Simulation summary

SeO2 (Aea2) by DFT-LDA (remark: without LO-TO splitting) => highest optical phonon frequency at Γ 721 cm-1
Li2CdI4 (P-42m), -1.2% biaxial strain in the (001) plane by r2SCAN+D3(BJ)-ATM (remark: without LO-TO splitting) => highest optical phonon frequency at Γ 313 cm-1
CsLiSe (P42/mmc) by GGA-PBEsol (remark: without LO-TO splitting) => highest optical phonon frequency at Γ 183 cm-1
Nb1 Ni4 Pt1 (F-43m, no. 216) by HSE (remark: without LO-TO splitting) => highest optical phonon frequency at Γ 418 cm-1
YSc2InN4 (Cmmm), -0.5% biaxial strain in the (001) plane by PET-OMAD-S (machine-learned potential) (remark: without LO-TO splitting) => highest optical phonon frequency at Γ 630 cm-1
epsilon-indium(II) selenide (P-6m2, no. 187), uniaxial [11-20] strain of +1% by rVV10 (remark: without LO-TO splitting) => highest optical phonon frequency at Γ 210 cm-1; vs observed: unstrained InSe (P-6m2): highest zone-centre phonon 226 cm⁻¹ (Raman scattering)
ordered Mg0.5Zn0.5S (Pna2_1, no. 33), biaxial ε∥ = +0.5%, (001) plane by r²SCAN (remark: without LO-TO splitting) => highest optical phonon frequency at Γ 360 cm-1
C3 Si2 Zr1 (Imm2, no. 44) by PET-OMAD-S (machine-learned potential) (remark: without LO-TO splitting) => highest optical phonon frequency at Γ 801 cm-1